Calculations on trigonal AlIn3P2As2 in P3m1, #156 (-1.5% [1-100] uniaxial strain) with GGA-PBEsol yield a calculated smallest direct gap of 0.291 eV.
With HSE, we obtain for BaCaGa4O8 in Imm2 (at 20 GPa) a calculated smallest direct gap of 5.306 eV.
Calculations on tetragonal SnGe2Si5 in P-42m, #111 (+1% [001] uniaxial strain) with HSE yield a calculated smallest direct gap of 0.774 eV.
Calculations on orthorhombic GaScN2 in Amm2, #38 (constrained to the ScInN2 lattice) with HSE yield a calculated smallest direct gap of 1.127 eV.
Calculations on monoclinic PtSeBr2 in P2_1/m, #11 (constrained to the PtTeBr2 lattice) with HSE yield a calculated smallest direct gap of 2.235 eV.
With B3PW91, we obtain for hexagonal TlY2CsS4 in P-6m2, #187 a calculated smallest direct gap of 3.971 eV.
With HSE, we obtain for monoclinic SnPb4S5 in C2/m, #12 a calculated smallest direct gap of 0.577 eV.
With B3LYP, we obtain for Rb2PtSe2 in Immm (+1.2% biaxial strain in the (100) plane) a calculated smallest direct gap of 2.891 eV, an energy relative to the unstrained cell of 1.419 meV/atom and a mean in-plane stress, positive in tension of 0.591 GPa.
Calculations on tetragonal Tl3CuAs2Se2 in P-4m2, #115 (constrained to the CuIn3As2Se2 lattice) with SCAN0 (remark: doubtful: the k-mesh, or the interpolation on it, may be too coarse) yield a calculated smallest direct gap of 0.437 eV.
With AM05, we obtain for tetragonal YLiS2 in I4_1/amd, #141 a calculated smallest direct gap of 1.781 eV.
Calculations on tetragonal MgCs2SiS4 in I-42m, #121 with HSE yield a calculated smallest direct gap of 4.501 eV.
Calculations on Zr2GeTiO8 in I-4 (on the lattice of Zr2GeSiO8) with HSE yield a calculated smallest direct gap of 5.357 eV.
With HSE, we obtain for tetragonal Ag2Cs2SeTe in P4mm, #99 (constrained to the Cs2Na2SeTe lattice) a calculated smallest direct gap of 1.637 eV.
With HSE, we obtain for rhombohedral InScS2 in R3m, #160 a calculated smallest direct gap of 2.002 eV.
With DD-r²SCANH, we obtain for cristobalite-type PNO in I2_12_12_1, #24 ((010) biaxial strain, ε_∥ = +2%, ε_⊥ = 0) a calculated smallest direct gap of 8.821 eV.
Calculations on AlBN2 in Pc with DD-r²SCANH yield a calculated smallest direct gap of 5.232 eV.
Calculations on ScInS3 in P21/m (+1.5% uniaxial strain along [010], other dimensions held) with HSE06+D3 yield a calculated smallest direct gap of 2.908 eV, an energy relative to the unstrained cell of 1.886 meV/atom and a uniaxial stress, positive in tension of 1.365 GPa.
With v2-sregTM, we obtain for tetragonal Pb2CsF5 in I4/mmm, #139 (-0.8% [100] uniaxial strain) a calculated smallest direct gap of 3.743 eV.
Calculations on cubic InIrZrMg in F-43m, #216 with SCAN yield a calculated smallest direct gap of 1.526 eV.
As measured, unstrained Sr2Sb2O2S3 (P21/c) has a band gap of 2.44 eV (powder, diffuse reflectance). Calculations on monoclinic Sr2Sb2O2S3 in C2/m, #12 ((001)-plane biaxial strain: +1.2%) with GW (G0W0@r²SCAN) yield a calculated smallest direct gap of 2.010 eV.
With DFT-LDA, we obtain for orthorhombic SnRhAgS4 in Imma, #74 a calculated smallest direct gap of 0.950 eV.
Calculations on orthorhombic Ti2Mg2SrO7 in Imm2, #44 with AM05+U (remark: doubtful) yield a calculated smallest direct gap of 2.688 eV.
With revPBE0, we obtain for rhombohedral AlB4P3As2 in R3m, #160 a calculated smallest direct gap of 3.188 eV.
Calculations on orthorhombic Ag2RbH3 in Immm, #71 with r²SCAN+D4 yield a calculated smallest direct gap of 1.745 eV.
With HSEsol, we obtain for CdHg2SeTe2 in I-4m2 a calculated smallest direct gap of 0.205 eV.
With HSE, we obtain for cubic PtLaSb in F-43m, #216 a calculated smallest direct gap of 0.812 eV.
With rSCAN, we obtain for tetragonal Ga2CuAsS2 in I-4m2, #119 (-2% [100] uniaxial strain) a calculated smallest direct gap of 0.377 eV.
Calculations on monoclinic Sr2CAs2ClBr in Cm, #8 (-1% [010] uniaxial strain) with GGA-PBEsol yield a calculated smallest direct gap of 1.213 eV.
Calculations on ZrS2 in R-3m (+0.5% biaxial strain in the (0001) plane) with r²SCAN yield a calculated smallest direct gap of 1.768 eV.
Calculations on rhombohedral Cd2YSbO6 in R3, #146 with GW (G0W0@HSE06) yield a calculated smallest direct gap of 4.113 eV.
Calculations on rhombohedral Cd2Ca2KAs3 in R-3m, #166 with r²SCAN0 yield a calculated smallest direct gap of 1.390 eV.
When unstrained BeSe (zincblende, F-43m) is measured, the smallest direct gap is 5.5 eV (direct gap at zone centre). Calculations on wurtzite beryllium selenide in P6_3mc, #186 (sheared by +1.5% between the [1-100] and [11-20] axes) with HLE16 yield a calculated smallest direct gap of 4.660 eV.